First-principles data

Task: estimate the DFT-PBE result for Al₂NbCs₃C₃ (space group P6̄2m).
Answer: lowest optical phonon at the zone centre (negative if imaginary) -44.93 cm⁻¹

Task: estimate the DFT-PBEsol result for alpha-cristobalite-like carbon dioxide.
Answer: lowest optical phonon at the zone centre (negative if imaginary) 159.3 cm⁻¹, mean electronic relative permittivity 3.309, long-wavelength refractive index (mean over directions) 1.819 and birefringence (extraordinary less ordinary index) 0.005
Experimentally, CO2 (cubic) has a refractive index of 1.4 (at 589 nm, solid CO2).

Task: estimate the DFT-r2SCAN result for PZT 50/50 (Pb₂ZrTiO₆) (space group Cm).
Answer: lowest optical phonon at the zone centre (negative if imaginary) 32.38 cm⁻¹

Q: What does GFN1-xTB (tight binding) give for TaW6 (space group Fmmm)?
A: The lowest optical phonon at the zone centre (negative if imaginary) is 46.21 cm⁻¹.

Task: estimate the DFT-PBEsol result for tin (Sn) (space group Cmcm).
Answer: lowest optical phonon at the zone centre (negative if imaginary) 17.16 cm⁻¹

Q: What does PBE+D3(BJ) give for WTaSe₄ (space group P6̄m2)?
A: The lowest optical phonon at the zone centre (negative if imaginary) is 24.52 cm⁻¹.

Q: What does DFT-r2SCAN give for Zr₂CN (space group P4/mmm) (ε_[100] = +2.25%, uniaxial)?
A: The lowest optical phonon at the zone centre (negative if imaginary) is 207.8 cm⁻¹.

Task: estimate the DFT-PBEsol result for tantalum phosphide (TaP) (space group I4₁md) (ε_[100] = -3%, uniaxial).
Answer: lowest optical phonon at the zone centre (negative if imaginary) 142.5 cm⁻¹

Task: estimate the MACE-MPA-0 (machine-learned potential) result for BaTiO2S (space group P4/mmm).
Answer: lowest optical phonon at the zone centre (negative if imaginary) -364.5 cm⁻¹

Q: What does SevenNet-0 (machine-learned potential) give for platinum silicide (PtSi) (space group P2₁3)?
A: The lowest optical phonon at the zone centre (negative if imaginary) is 15.55 cm⁻¹.

Q: What does DFT (LDA) give for ScBiSTe₂ (space group R3m)?
A: The lowest optical phonon at the zone centre (negative if imaginary) is 41.98 cm⁻¹.

Q: What does DFT-PBEsol give for GaBNP (space group P3m1) (external pressure of 5 GPa)?
A: The lowest optical phonon at the zone centre (negative if imaginary) is 151.0 cm⁻¹.

Q: What does DFT-PBEsol give for a sheet of ZrSnSe4 (-1.2% biaxial strain in its plane)?
A: The lowest optical phonon at the zone centre (negative if imaginary) is 18.72 cm⁻¹.

Q: What does PET-MAD-S 1.6 (machine-learned potential) give for InSc₂N₃ (space group Immm) (external pressure of 2 GPa)?
A: The lowest optical phonon at the zone centre (negative if imaginary) is 152.6 cm⁻¹.

Task: estimate the DFT-PBEsol result for Au₃AsS₃ (space group R3c) (cell parameters taken from Ag₃AsS₃).
Answer: lowest optical phonon at the zone centre (negative if imaginary) 29.73 cm⁻¹, mean electronic relative permittivity 12.16 and long-wavelength refractive index (mean over directions) 3.488

Q: What does SevenNet-0 (machine-learned potential) give for GaAl2BAs4 (space group P3m1)?
A: The lowest optical phonon at the zone centre (negative if imaginary) is 51.12 cm⁻¹.

Q: What does GFN1-xTB (tight binding) give for Al4PAs3 (space group Amm2)?
A: The lowest optical phonon at the zone centre (negative if imaginary) is 47.89 cm⁻¹.

Q: What does EAM (force field) give for Ni₃Pt₂Co₃ (space group P4̄m2)?
A: The lowest optical phonon at the zone centre (negative if imaginary) is 91.50 cm⁻¹.

Q: What does r²SCAN+rVV10 give for cubic strontium titanium oxide (ε_[110] = -1%, uniaxial)?
A: The lowest optical phonon at the zone centre (negative if imaginary) is -70.84 cm⁻¹.

Task: estimate the MACE-MPA-0 (machine-learned potential) result for AlAg (space group Fd3̄m).
Answer: lowest optical phonon at the zone centre (negative if imaginary) 108.6 cm⁻¹

Task: estimate the DFT-PBEsol result for Bi₄In₃Al (space group P4̄3m).
Answer: lowest optical phonon at the zone centre (negative if imaginary) 18.74 cm⁻¹

Task: estimate the DFT-PBEsol result for cubic perovskite potassium niobium oxide (ε_[111] = +2.4%, uniaxial).
Answer: lowest optical phonon at the zone centre (negative if imaginary) -210.2 cm⁻¹, mean electronic relative permittivity 6.535, long-wavelength refractive index (mean over directions) 2.556 and birefringence (extraordinary less ordinary index) 0.014
Experiment gives unstrained KNbO3 (Amm2) a refractive index of 2.21 (single crystal). Experiment gives unstrained KNbO3 (Pm-3m) an electronic permittivity of 4.69. Experiment gives unstrained KNbO3 (orthorhombic, Amm2) a size of the birefringence of 0.1323 (single crystal, at 1064 nm).

Task: estimate the DFT-PBEsol result for scheelite strontium tungstate (space group I4₁/a) (ε_[001] = +1.2%, uniaxial).
Answer: lowest optical phonon at the zone centre (negative if imaginary) 66.13 cm⁻¹, mean electronic relative permittivity 3.623, long-wavelength refractive index (mean over directions) 1.903 and birefringence (extraordinary less ordinary index) 0.018
In the lab, unstrained SrWO4 (scheelite, I41/a) shows a refractive index of 1.8897 (single crystal, at 632.8 nm, in the basal plane, minimum deviation prism).

Task: estimate the MACE-MPA-0+D3(BJ) (machine-learned potential) result for AsGa2N3 (space group Imm2) (remark: doubtful: it relaxed to a cell whose proportions differ from the given one's by over 8%).
Answer: lowest optical phonon at the zone centre (negative if imaginary) -87.98 cm⁻¹

Q: What does PW91 give for rhombohedral germanium monoselenide (space group R3m)?
A: The lowest optical phonon at the zone centre (negative if imaginary) is 96.20 cm⁻¹.

Q: What does DFT-PBE give for stishovite-type beryllium fluoride?
A: The lowest optical phonon at the zone centre (negative if imaginary) is -253.0 cm⁻¹, the mean electronic relative permittivity is 2.274, the long-wavelength refractive index (mean over directions) is 1.508 and the birefringence (extraordinary less ordinary index) is 0.013.
Experimentally, BeF2 (amorphous) has a refractive index of 1.275 (visible light, printed wavelength doubtful).

Task: estimate the rVV10 result for CdCl2-type cobalt dichloride (ε_[112̄0] = +0.8%, uniaxial).
Answer: lowest optical phonon at the zone centre (negative if imaginary) 150.5 cm⁻¹

Task: estimate the DFT-PBE result for Ba₂PCl (space group R3̄m) (ε_[11̄00] = +4.5%, uniaxial).
Answer: lowest optical phonon at the zone centre (negative if imaginary) 61.93 cm⁻¹

Q: What does MACE-MPA-0+D3(BJ) (machine-learned potential) give for Cu3NbTe2S2 (space group Cmm2)?
A: The lowest optical phonon at the zone centre (negative if imaginary) is 62.74 cm⁻¹.

Q: What does DFT-PBE give for In₃AsSb₂ (space group Imm2) (ε_[100] = -1.5%, uniaxial)?
A: The lowest optical phonon at the zone centre (negative if imaginary) is 39.29 cm⁻¹.

Task: estimate the MACE-MPA-0 (machine-learned potential) result for Sc₂MgC₂ (space group P6̄m2) (+0.5% isotropic strain within the (0001) plane).
Answer: lowest optical phonon at the zone centre (negative if imaginary) -58.62 cm⁻¹

Task: estimate the PET-OMat-S (machine-learned potential) result for α-gallia (space group R3̄c) (+2% isotropic strain within the (0001) plane).
Answer: lowest optical phonon at the zone centre (negative if imaginary) 135.4 cm⁻¹